{"formula": "Ni2AuInSb", "sg": "P3m1", "xc": "DFT-PBE", "remark": "doubtful: it includes the strain energy of another functional's geometry", "enthalpy of formation [eV atom⁻¹]": -0.1}
{"formula": "Ba2TiVO6 (barium titanium vanadium oxide)", "sg": "P4/mmm", "case": "+1% axial strain in the [001] direction", "xc": "DFT-r2SCAN", "volume per atom [Å³/atom]": 13}
{"formula": "BiSbTe3", "sg": "Cc", "xc": "PET-MAD-S 1.6 (machine-learned potential)", "volume per atom [Å³/atom]": 35}
{"formula": "molybdenum disulfide", "case": "sheet, in-plane ε_xx = ε_yy = +1%", "xc": "DFT-PBEsol", "average nearest-neighbor distance [Å]": 2.398, "thickness excluding van der Waals radii [Å]": 3.098, "distance from sulfur to the closest atom in its first coordination shell [Å]": 2.398, "largest S–ligand distance in the first coordination shell [Å]": 2.398}
{"formula": "Sr2TaSnO6", "sg": "Fm-3m", "xc": "DFT-r2SCAN", "N(E) within ~0.2 eV of E_F [states/eV per atom]": 0.193}
{"formula": "Ta3Mo3ZnGe (tantalum molybdenum zinc germanide)", "sg": "R3", "case": "+2.4% axial strain in the [0001] direction", "xc": "DFT-PBE", "cell parameter a [Å]": 7.107, "c [Å]": 8.968, "density [g/cm3]": 12.30, "average nearest-neighbor distance [Å]": 2.589, "distance from molybdenum to the closest atom in its first coordination shell [Å]": 2.517, "largest Mo–ligand distance in the first coordination shell [Å]": 3.163}
{"formula": "Mg7MnAs4 (magnesium manganese arsenide)", "sg": "P-42m", "case": "P = 2 GPa", "xc": "DFT-PBE", "relative change in volume ΔV/V_0 [%]": -5.172}
{"formula": "ordered Sn0.25Ge0.25Si0.5O2", "sg": "Pmmm", "case": "+2.4% axial strain in the [010] direction", "xc": "MACE-MPA-0+D3(BJ) (machine-learned potential)", "E(ε) − E(0) [meV/atom]": 7.418, "stress along the uniaxial loading direction (positive for tension) [GPa]": 10.06}
{"formula": "HfTa2MoC4 (hafnium tantalum molybdenum carbide)", "sg": "R3m", "case": "-1.5% axial strain in the [1-100] direction", "xc": "DFT-PBEsol", "N(E) within ~0.2 eV of E_F [states/eV per atom]": 0.312, "E(ε) − E(0) [meV/atom]": 3.894, "stress along the uniaxial loading direction (positive for tension) [GPa]": -7.511}
{"formula": "corundum-type In2O3", "sg": "R-3c", "case": "+1.5% uniaxial strain along [0001]", "xc": "PBE0@PBE", "theoretical E_gap [eV]": 3.4, "lab value": "unstrained In2O3 (corundum (α), R-3c): optical gap = 3.7 eV"}
{"formula": "Y3Si2F", "sg": "P-4m2", "xc": "DFT-PBEsol", "volume per atom [Å³/atom]": 23}
{"formula": "RbAgCoO2 (rubidium silver cobalt oxide)", "sg": "Cccm", "xc": "DFT-r2SCAN", "maximum local spin moment [μ_B]": 2.520}
{"formula": "rock-salt PbSe", "sg": "Fm-3m", "xc": "RPBE", "volume per atom [Å³/atom]": 31, "lab value": "volume = 28.45 Å³/atom (120 K, diffraction)"}
{"formula": "rutile TiO2", "sg": "P42/mnm", "case": "+1.5% biaxial strain in the (100) plane", "xc": "DFT-PBE", "volume per atom [Å³/atom]": 11, "lab value": "unstrained TiO2 (P42/mnm): volume = 10.41 Å³/atom (diffraction)"}
{"formula": "intermetallic NbRu", "sg": "R-3m", "xc": "DFT-PBE", "volume per atom [Å³/atom]": 16, "lab value": "NbRu (P4/mmm): volume = 15.88 Å³/atom (diffraction)"}
{"formula": "cubic zirconia", "sg": "Fm-3m", "case": "P = 4 GPa", "xc": "DFT (LDA)", "volume per atom [Å³/atom]": 10, "lab value": "ZrO2 (Fm-3m) at ambient pressure: volume = 10.99 Å³/atom (diffraction)"}